Calculated properties

GGA-PBEsol gives tetragonal HoPo (space group I4/mmm, No. 139) (+3% biaxial strain in the (001) plane) a net magnetic moment of 0.00 μB/atom.
PET-OMat-S (machine-learned potential) gives tetragonal Zr<sub>3</sub>As (space group I-4, No. 82) (remark: without LO-TO splitting) a highest zone-center phonon frequency of 236 cm-1.
MACE-MPA-0 (machine-learned potential) predicts that monoclinic ordered Cd<sub>0.75</sub>Zn<sub>0.25</sub>S<sub>0.5</sub>Te<sub>0.5</sub> (space group Pm, No. 6) has a shear modulus (Hill average) of 15.57 GPa, a Young's modulus (Hill average) of 41.74 GPa, a Poisson's ratio (Hill average) of 0.340, a longitudinal speed of sound in a polycrystal of 3.561 km/s, a transverse speed of sound in a polycrystal of 1.753 km/s and an elastic Debye temperature of 189.5 K.
r2SCAN+D3(BJ) gives monoclinic PtHf<sub>2</sub>S<sub>2</sub>Se<sub>4</sub> (space group Cm, No. 8) a mean electron effective mass of 1.48 m_e.
HSE predicts that Mg2LaTaO6 (space group R-3) has an onset of strong absorption (10 per μm) of 6.016 eV, a reflectance at 589 nm of 10.51 %, a refractive index at 589 nm of 1.960, an extinction coefficient at 589 nm of 0.000, a refractive index at 193 nm of 2.873 and an extinction coefficient at 193 nm of 1.050.
PET-OMat-S (machine-learned potential) predicts that Ta2CoAl4 (space group Cm) has a bulk modulus of 132 GPa.
MS-PBEl gives tetragonal ordered Nb<sub>0.75</sub>Ta<sub>0.25</sub>Co (space group P4/mmm, No. 123) (remark: doubtful) a spin polarisation near the Fermi level of 19.96 %.
B1WC gives monoclinic Mn<sub>2</sub>CrBr<sub>6</sub> (space group C2/m, No. 12) a computed band gap of 2.25 eV.
HSE gives tetragonal In<sub>5</sub>Ru<sub>4</sub>Fe (space group P4/mmm, No. 123) a density of states within about 0.2 eV of the Fermi level of 0.312 states/eV per atom, a spin polarisation near the Fermi level of -5.81 % and a largest spin moment on one atom of 3.000 μB.
r²SCAN predicts that rhombohedral Sn<sub>2</sub>CdCa<sub>4</sub> (space group R-3m, No. 166) (at 2 GPa) has a density of states within about 0.2 eV of the Fermi level of 0.184 states/eV per atom.
rMS-RPBEl gives trigonal CGe<sub>13</sub>Si<sub>2</sub> (space group P3m1, No. 156) a density of states within about 0.4 eV of the Fermi level of 0.060 states/eV per atom.
HSE gives CdCrSi4O10 (space group P4/ncc) (on the lattice of MgCrSi4O10) a largest spin moment on one atom of 3.203 μB.
GGA-PBEsol predicts that MgFeIr2 (space group Fm-3m) (remark: without LO-TO splitting) has a highest zone-center phonon frequency of 360 cm-1.
In experiments on unstrained Ti2N (P42/mnm), the volume is 12.37 Å³/atom (diffraction). PET-OMAD-S (machine-learned potential) predicts that ε-Ti<sub>2</sub>N (space group P4<sub>2</sub>/mnm, No. 136) (+1.2% biaxial strain in the (100) plane) has a volume of 12.2 Å³/atom.
rVV10 predicts that monoclinic C<sub>5</sub>RuSe<sub>5</sub> (space group C2/c, No. 15) (at 2 GPa) has a hole mass (harmonic mean over directions) of 0.969 m_e.
HISS predicts that orthorhombic NiCr<sub>2</sub>SrF<sub>8</sub> (space group Cmmm, No. 65) (remark: doubtful) has a computed band gap of 1.51 eV.